Crystal; Space group; Case; Method; Volume [Å³ per atom]; experiment
Cd16ZnBe7O24; Pm; -; r2SCANh; 12.3; -
Ga35AlSe36; P3m1; -; HSE06+D3; 23.6; -
Mn3Al2Si3O12 garnet; -; -; r2SCAN+U; 9.8; volume 9.83 Å³/atom (293 K, diffraction)
CaMgSi; Pnma; -; r2SCAN; 22.7; volume 22.93 Å³/atom (296 K, diffraction)
ZrTi2S; P4_2/n; -; r2SCAN; 16.4; -
ZnPdPt2O6; Cmmm; -; r2SCAN; 11.2; -
K2NiF4-type Sr2FeO4; -; -; r2SCAN+U; 13.2; -
Tb5Ge3C; C2/m; no spin; r2SCAN; 23.0; -
Na2SnSe3; P2_1/c; -; HSE06+D3; 25.5; -
Cu3TaTe4; P-43m; -; HSE06; 27.4; -
Ca6ZrO8; Fm-3m; -; r2SCAN; 14.5; -
Nd2Ta2O7Cl2; C2/m; -; HSE06; 14.7; -
Ca2Ni3O8; C2/m; -; r2SCAN+U+rVV10; 10.9; -
Ca4TiN4; P-1; -; r2SCAN; 15.7; volume 15.77 Å³/atom (diffraction)
Cu2CdSnTe3S; Cm; -; r2SCAN+rVV10; 27.3; -
InWO4; P-1; -; r2SCAN; 11.9; -